Simulation summary

Within PBEsol, Al3 Cr1 [I4/mmm] (remark: not the ground state) is found to have a volume of 14.0 Å³ per atom.
B1 P1 [P-6m2] (uniaxial strain ε = -3% along [1-100]) was studied in r²SCAN+rVV10, where its volume equals 16.0 Å³ per atom. In experiments on unstrained B1 P1 (F-43m), the volume is 11.77 Å³/atom (diffraction).
AlB2-type TaB2 [P6/mmm] was studied in sX-LDA, where its density of states within about 0.4 eV of the Fermi level equals 0.296 states/eV per atom.
Within HISS, Al5 Cd1 Pt1 [P4/mmm] (remark: doubtful: the k-mesh, or the interpolation on it, may be too coarse) is found to have a density of states within about 0.2 eV of the Fermi level of 0.294 states/eV per atom.
ordered Mg0.5Zn0.5S0.75Se0.25 [P3m1] (uniaxial strain ε = +2% along [11-20]) was studied in r2SCAN, where its lowest optical phonon at the zone centre (negative if imaginary) equals 43.27 cm⁻¹, its mean electronic relative permittivity equals 4.740 and its long-wavelength refractive index (mean over directions) equals 2.177.
Within rSCAN, C1 N2 Zr3 [P-3m1] (remark: doubtful: it includes the strain energy of another functional's geometry) is found to have a formation energy of -1.73 eV per atom.
Within LDA, As1 Ba4 Br1 Se2 [P2/m] is found to have a mean electron effective mass of 0.34 electron masses.
NaCeS2 [R-3m] (on the lattice of NaCeSe2) was studied in PBEsol, where its net magnetic moment equals 0.25 μB per atom.
Ag1 Al1 S2 [R-3m] was studied in r2SCAN, where its lowest optical phonon at the zone centre (negative if imaginary) equals 67.22 cm⁻¹, its mean electronic relative permittivity equals 6.356, its long-wavelength refractive index (mean over directions) equals 2.521 and its birefringence (extraordinary less ordinary index) equals 0.248. As measured, Ag1 Al1 S2 (chalcopyrite, I-42d) has a refractive index of 2.3.
Within r2SCAN, Ca1 Mg2 P2 [P-3m1] (uniaxial strain ε = -1.2% along [0001]) is found to have a lattice constant a of 4.237 Å, a lattice constant c of 6.868 Å, a density of 2.342 g/cm³, a mean distance to the nearest neighbour of 2.651 Å, a shortest distance from Ca to its first shell of neighbours of 3.002 Å and a longest distance from Ca to its first shell of neighbours of 3.002 Å.
Within r2SCAN, Cs4 Hg1 P2 [R-3m] is found to have a mean electron effective mass of 0.32 electron masses.
Cs2RbK3TeS2Se3 [P1] was studied in PBEsol, where its volume equals 37.5 Å³ per atom.